Computed values

[HSE06] MgZnSeS in P3m1, trigonal, temperature: 300: BTE-calculated κ_latt in the direction of easiest heat flow at 300 K (DFT-HSE06) = 12.87 W/m-K, κ_L,avg (300 K, isotopically pure, BTE, HSE06) = 13.06 W/m-K, proportion of heat-carrying phonon scattering due to 4-phonon interactions at 300 K (Peierls-Boltzmann equation, HSE06 hybrid functional) = 14.0 %, Λ at κ_cum/κ_L = 0.5 (HSE06 phonon BTE, 300 K) = 103.2 nm, a-axis lattice thermal conductivity at 300 K (BTE, HSE06) = 12.18 W/m-K, lattice contribution to the thermal conductivity along b at 300 K (Boltzmann transport, HSE06 hybrid functional) = 12.18 W/m-K
[HSE06] Cd3Ti2O7 in Cmc2_1, orthorhombic, temperature: 300: BTE-calculated κ_latt in the direction of easiest heat flow at 300 K (DFT-HSE06) = 2.51 W/m-K, κ_L,avg (300 K, isotopically pure, BTE, HSE06) = 2.51 W/m-K, proportion of heat-carrying phonon scattering due to 4-phonon interactions at 300 K (Peierls-Boltzmann equation, HSE06 hybrid functional) = 11.7 %, Λ at κ_cum/κ_L = 0.5 (HSE06 phonon BTE, 300 K) = 30.2 nm, a-axis lattice thermal conductivity at 300 K (BTE, HSE06) = 2.50 W/m-K, lattice contribution to the thermal conductivity along b at 300 K (Boltzmann transport, HSE06 hybrid functional) = 2.50 W/m-K
[HSE06] kesterite Ag2ZnGeS4, temperature: 300: BTE-calculated κ_latt in the direction of easiest heat flow at 300 K (DFT-HSE06) = 1.16 W/m-K, κ_L,avg (300 K, isotopically pure, BTE, HSE06) = 1.12 W/m-K, proportion of heat-carrying phonon scattering due to 4-phonon interactions at 300 K (Peierls-Boltzmann equation, HSE06 hybrid functional) = 28.4 %, Λ at κ_cum/κ_L = 0.5 (HSE06 phonon BTE, 300 K) = 36.1 nm, a-axis lattice thermal conductivity at 300 K (BTE, HSE06) = 1.16 W/m-K, lattice contribution to the thermal conductivity along b at 300 K (Boltzmann transport, HSE06 hybrid functional) = 1.16 W/m-K
[HSE06] Ba2CuTeO6 in I4/mmm, tetragonal, temperature: 300, grain: 20 (remark: without scattering by spins): BTE-calculated κ_latt in the direction of easiest heat flow at 300 K (DFT-HSE06) = 3.94 W/m-K, κ_L,avg (300 K, isotopically pure, BTE, HSE06) = 3.21 W/m-K, a-axis lattice thermal conductivity at 300 K (BTE, HSE06) = 3.94 W/m-K, lattice contribution to the thermal conductivity along b at 300 K (Boltzmann transport, HSE06 hybrid functional) = 3.94 W/m-K, c-axis lattice thermal conductivity at 300 K from the Boltzmann transport equation with HSE06 = 1.70 W/m-K
[HSE06] Ca2Sn3O8 in C2/m, monoclinic, temperature: 300: BTE-calculated κ_latt in the direction of easiest heat flow at 300 K (DFT-HSE06) = 12.60 W/m-K, κ_L,avg (300 K, isotopically pure, BTE, HSE06) = 10.41 W/m-K, proportion of heat-carrying phonon scattering due to 4-phonon interactions at 300 K (Peierls-Boltzmann equation, HSE06 hybrid functional) = 3.2 %, Λ at κ_cum/κ_L = 0.5 (HSE06 phonon BTE, 300 K) = 64.7 nm, a-axis lattice thermal conductivity at 300 K (BTE, HSE06) = 7.86 W/m-K, lattice contribution to the thermal conductivity along b at 300 K (Boltzmann transport, HSE06 hybrid functional) = 11.17 W/m-K
[HSE06] AgHg2AlS4 in I-42m, tetragonal, temperature: 300: BTE-calculated κ_latt in the direction of easiest heat flow at 300 K (DFT-HSE06) = 0.90 W/m-K, κ_L,avg (300 K, isotopically pure, BTE, HSE06) = 0.85 W/m-K, proportion of heat-carrying phonon scattering due to 4-phonon interactions at 300 K (Peierls-Boltzmann equation, HSE06 hybrid functional) = 34.9 %, Λ at κ_cum/κ_L = 0.5 (HSE06 phonon BTE, 300 K) = 55.6 nm, a-axis lattice thermal conductivity at 300 K (BTE, HSE06) = 0.90 W/m-K, lattice contribution to the thermal conductivity along b at 300 K (Boltzmann transport, HSE06 hybrid functional) = 0.90 W/m-K
[HSE06] HgBeTe2 in I-42d, temperature: 300: BTE-calculated κ_latt in the direction of easiest heat flow at 300 K (DFT-HSE06) = 2.39 W/m-K, κ_L,avg (300 K, isotopically pure, BTE, HSE06) = 2.33 W/m-K, proportion of heat-carrying phonon scattering due to 4-phonon interactions at 300 K (Peierls-Boltzmann equation, HSE06 hybrid functional) = 20.0 %, Λ at κ_cum/κ_L = 0.5 (HSE06 phonon BTE, 300 K) = 164.3 nm, a-axis lattice thermal conductivity at 300 K (BTE, HSE06) = 2.39 W/m-K, lattice contribution to the thermal conductivity along b at 300 K (Boltzmann transport, HSE06 hybrid functional) = 2.39 W/m-K
[HSE06] Zr2O(AsO4)2 in C2/m, monoclinic: BTE-calculated κ_latt in the direction of easiest heat flow at 300 K (DFT-HSE06) = 6.90 W/m-K
[HSE06] BeZnSn2As4 in I-42m: BTE-calculated κ_latt in the direction of easiest heat flow at 300 K (DFT-HSE06) = 22.47 W/m-K, κ_L enhancement of the isotopically pure crystal over natural abundance at 300 K in HSE06 = 5.5 %
[HSE06] ZnCo2S4 in Fd-3m, cubic, temperature: 300: BTE-calculated κ_latt in the direction of easiest heat flow at 300 K (DFT-HSE06) = 30.76 W/m-K, κ_L,avg (300 K, isotopically pure, BTE, HSE06) = 31.85 W/m-K, proportion of heat-carrying phonon scattering due to 4-phonon interactions at 300 K (Peierls-Boltzmann equation, HSE06 hybrid functional) = 3.8 %, Λ at κ_cum/κ_L = 0.5 (HSE06 phonon BTE, 300 K) = 217.2 nm, a-axis lattice thermal conductivity at 300 K (BTE, HSE06) = 30.76 W/m-K, lattice contribution to the thermal conductivity along b at 300 K (Boltzmann transport, HSE06 hybrid functional) = 30.76 W/m-K
[HSE06] stannite Cu2ZnSiTe4, temperature: 300: BTE-calculated κ_latt in the direction of easiest heat flow at 300 K (DFT-HSE06) = 7.75 W/m-K, κ_L,avg (300 K, isotopically pure, BTE, HSE06) = 7.37 W/m-K, proportion of heat-carrying phonon scattering due to 4-phonon interactions at 300 K (Peierls-Boltzmann equation, HSE06 hybrid functional) = 15.0 %, Λ at κ_cum/κ_L = 0.5 (HSE06 phonon BTE, 300 K) = 127.0 nm, a-axis lattice thermal conductivity at 300 K (BTE, HSE06) = 7.75 W/m-K, lattice contribution to the thermal conductivity along b at 300 K (Boltzmann transport, HSE06 hybrid functional) = 7.75 W/m-K
[HSE06] LiAgAl2Se4 in I-4, tetragonal, temperature: 300: BTE-calculated κ_latt in the direction of easiest heat flow at 300 K (DFT-HSE06) = 2.83 W/m-K, κ_L,avg (300 K, isotopically pure, BTE, HSE06) = 2.78 W/m-K, proportion of heat-carrying phonon scattering due to 4-phonon interactions at 300 K (Peierls-Boltzmann equation, HSE06 hybrid functional) = 19.9 %, Λ at κ_cum/κ_L = 0.5 (HSE06 phonon BTE, 300 K) = 105.7 nm, a-axis lattice thermal conductivity at 300 K (BTE, HSE06) = 2.83 W/m-K, lattice contribution to the thermal conductivity along b at 300 K (Boltzmann transport, HSE06 hybrid functional) = 2.83 W/m-K
[HSE06] Cu2HgGeSeS3 in Cm, monoclinic, temperature: 300: BTE-calculated κ_latt in the direction of easiest heat flow at 300 K (DFT-HSE06) = 2.23 W/m-K, κ_L,avg (300 K, isotopically pure, BTE, HSE06) = 1.92 W/m-K, proportion of heat-carrying phonon scattering due to 4-phonon interactions at 300 K (Peierls-Boltzmann equation, HSE06 hybrid functional) = 22.6 %, Λ at κ_cum/κ_L = 0.5 (HSE06 phonon BTE, 300 K) = 87.8 nm, a-axis lattice thermal conductivity at 300 K (BTE, HSE06) = 2.23 W/m-K, lattice contribution to the thermal conductivity along b at 300 K (Boltzmann transport, HSE06 hybrid functional) = 2.12 W/m-K
[HSE06] zinc metagermanate ilmenite: BTE-calculated κ_latt in the direction of easiest heat flow at 300 K (DFT-HSE06) = 10.08 W/m-K, κ_L enhancement of the isotopically pure crystal over natural abundance at 300 K in HSE06 = 1.64 %
[HSE06] PbHf(BO3)2 in R-3, rhombohedral: BTE-calculated κ_latt in the direction of easiest heat flow at 300 K (DFT-HSE06) = 2.48 W/m-K
[HSE06] CuInSeS in I2_12_12_1, orthorhombic: BTE-calculated κ_latt in the direction of easiest heat flow at 300 K (DFT-HSE06) = 5.86 W/m-K
[HSE06] AlV2O6 in P2_1, monoclinic, temperature: 300 (remark: without scattering by spins): BTE-calculated κ_latt in the direction of easiest heat flow at 300 K (DFT-HSE06) = 9.75 W/m-K, κ_L,avg (300 K, isotopically pure, BTE, HSE06) = 6.99 W/m-K, a-axis lattice thermal conductivity at 300 K (BTE, HSE06) = 5.63 W/m-K, lattice contribution to the thermal conductivity along b at 300 K (Boltzmann transport, HSE06 hybrid functional) = 5.58 W/m-K, c-axis lattice thermal conductivity at 300 K from the Boltzmann transport equation with HSE06 = 9.75 W/m-K
[HSE06] CaSmAlO4 in I4mm, tetragonal, temperature: 300: BTE-calculated κ_latt in the direction of easiest heat flow at 300 K (DFT-HSE06) = 6.61 W/m-K, κ_L,avg (300 K, isotopically pure, BTE, HSE06) = 6.22 W/m-K, proportion of heat-carrying phonon scattering due to 4-phonon interactions at 300 K (Peierls-Boltzmann equation, HSE06 hybrid functional) = 11.9 %, Λ at κ_cum/κ_L = 0.5 (HSE06 phonon BTE, 300 K) = 18.4 nm, a-axis lattice thermal conductivity at 300 K (BTE, HSE06) = 6.61 W/m-K, lattice contribution to the thermal conductivity along b at 300 K (Boltzmann transport, HSE06 hybrid functional) = 6.61 W/m-K
[HSE06] MgZn3O4 in Pmn2_1, orthorhombic, temperature: 300: BTE-calculated κ_latt in the direction of easiest heat flow at 300 K (DFT-HSE06) = 34.35 W/m-K, κ_L,avg (300 K, isotopically pure, BTE, HSE06) = 34.16 W/m-K, proportion of heat-carrying phonon scattering due to 4-phonon interactions at 300 K (Peierls-Boltzmann equation, HSE06 hybrid functional) = 6.8 %, Λ at κ_cum/κ_L = 0.5 (HSE06 phonon BTE, 300 K) = 194.7 nm, a-axis lattice thermal conductivity at 300 K (BTE, HSE06) = 31.52 W/m-K, lattice contribution to the thermal conductivity along b at 300 K (Boltzmann transport, HSE06 hybrid functional) = 30.34 W/m-K
[HSE06+D3] GaSiS3 in P-31m, temperature: 300: BTE-calculated κ_latt in the direction of easiest heat flow at 300 K (DFT-HSE06) = 5.17 W/m-K, κ_L,avg (300 K, isotopically pure, BTE, HSE06) = 4.31 W/m-K, proportion of heat-carrying phonon scattering due to 4-phonon interactions at 300 K (Peierls-Boltzmann equation, HSE06 hybrid functional) = 6.3 %, Λ at κ_cum/κ_L = 0.5 (HSE06 phonon BTE, 300 K) = 53.3 nm, a-axis lattice thermal conductivity at 300 K (BTE, HSE06) = 5.17 W/m-K, lattice contribution to the thermal conductivity along b at 300 K (Boltzmann transport, HSE06 hybrid functional) = 5.17 W/m-K
[HSE06] GaAl2P3 in Cc, monoclinic: BTE-calculated κ_latt in the direction of easiest heat flow at 300 K (DFT-HSE06) = 42.80 W/m-K
[HSE06] Ca5Al2Sb6 in Pbam, orthorhombic, temperature: 300: BTE-calculated κ_latt in the direction of easiest heat flow at 300 K (DFT-HSE06) = 2.43 W/m-K, κ_L,avg (300 K, isotopically pure, BTE, HSE06) = 1.58 W/m-K, proportion of heat-carrying phonon scattering due to 4-phonon interactions at 300 K (Peierls-Boltzmann equation, HSE06 hybrid functional) = 7.7 %, Λ at κ_cum/κ_L = 0.5 (HSE06 phonon BTE, 300 K) = 15.3 nm, a-axis lattice thermal conductivity at 300 K (BTE, HSE06) = 1.17 W/m-K, lattice contribution to the thermal conductivity along b at 300 K (Boltzmann transport, HSE06 hybrid functional) = 1.10 W/m-K [lab value: thermal conductivity = 1.5 W/(m K) (polycrystal, 305 K, less the electrons' part)]
[HSE06] weberite-type calcium pyroantimonate: BTE-calculated κ_latt in the direction of easiest heat flow at 300 K (DFT-HSE06) = 3.28 W/m-K
[HSE06] inverse spinel Cd2SnO4 in Imma: BTE-calculated κ_latt in the direction of easiest heat flow at 300 K (DFT-HSE06) = 10.68 W/m-K
[HSE06] MgP2 in Pna2_1, orthorhombic, temperature: 300: BTE-calculated κ_latt in the direction of easiest heat flow at 300 K (DFT-HSE06) = 16.08 W/m-K, κ_L,avg (300 K, isotopically pure, BTE, HSE06) = 13.77 W/m-K, proportion of heat-carrying phonon scattering due to 4-phonon interactions at 300 K (Peierls-Boltzmann equation, HSE06 hybrid functional) = 7.3 %, Λ at κ_cum/κ_L = 0.5 (HSE06 phonon BTE, 300 K) = 133.9 nm, a-axis lattice thermal conductivity at 300 K (BTE, HSE06) = 11.70 W/m-K, lattice contribution to the thermal conductivity along b at 300 K (Boltzmann transport, HSE06 hybrid functional) = 13.08 W/m-K
[HSE06] KYO2 in R-3m, rhombohedral: BTE-calculated κ_latt in the direction of easiest heat flow at 300 K (DFT-HSE06) = 10.78 W/m-K
[HSE06] wurtzite indium phosphide in P6_3mc, hexagonal: BTE-calculated κ_latt in the direction of easiest heat flow at 300 K (DFT-HSE06) = 70.85 W/m-K
[HSE06] AgCuGa2Te2Se2 in C2, temperature: 300: BTE-calculated κ_latt in the direction of easiest heat flow at 300 K (DFT-HSE06) = 2.32 W/m-K, κ_L,avg (300 K, isotopically pure, BTE, HSE06) = 2.07 W/m-K, proportion of heat-carrying phonon scattering due to 4-phonon interactions at 300 K (Peierls-Boltzmann equation, HSE06 hybrid functional) = 17.1 %, Λ at κ_cum/κ_L = 0.5 (HSE06 phonon BTE, 300 K) = 90.7 nm, a-axis lattice thermal conductivity at 300 K (BTE, HSE06) = 1.87 W/m-K, lattice contribution to the thermal conductivity along b at 300 K (Boltzmann transport, HSE06 hybrid functional) = 1.99 W/m-K
[HSE06] ZnBe3Te4 in I-42m, temperature: 300: BTE-calculated κ_latt in the direction of easiest heat flow at 300 K (DFT-HSE06) = 23.53 W/m-K, κ_L,avg (300 K, isotopically pure, BTE, HSE06) = 25.63 W/m-K, proportion of heat-carrying phonon scattering due to 4-phonon interactions at 300 K (Peierls-Boltzmann equation, HSE06 hybrid functional) = 7.2 %, Λ at κ_cum/κ_L = 0.5 (HSE06 phonon BTE, 300 K) = 163.0 nm, a-axis lattice thermal conductivity at 300 K (BTE, HSE06) = 23.53 W/m-K, lattice contribution to the thermal conductivity along b at 300 K (Boltzmann transport, HSE06 hybrid functional) = 23.53 W/m-K
[HSE06] NaBiTe2 in R-3m: BTE-calculated κ_latt in the direction of easiest heat flow at 300 K (DFT-HSE06) = 1.05 W/m-K
[HSE06] CuZn2AlSe4 in I-4, tetragonal, temperature: 300: BTE-calculated κ_latt in the direction of easiest heat flow at 300 K (DFT-HSE06) = 7.90 W/m-K, κ_L,avg (300 K, isotopically pure, BTE, HSE06) = 7.90 W/m-K, proportion of heat-carrying phonon scattering due to 4-phonon interactions at 300 K (Peierls-Boltzmann equation, HSE06 hybrid functional) = 13.0 %, Λ at κ_cum/κ_L = 0.5 (HSE06 phonon BTE, 300 K) = 145.9 nm, a-axis lattice thermal conductivity at 300 K (BTE, HSE06) = 7.90 W/m-K, lattice contribution to the thermal conductivity along b at 300 K (Boltzmann transport, HSE06 hybrid functional) = 7.90 W/m-K
[HSE06] ZrTiO4 (zirconium titanate) in P2_12_12, orthorhombic: BTE-calculated κ_latt in the direction of easiest heat flow at 300 K (DFT-HSE06) = 4.26 W/m-K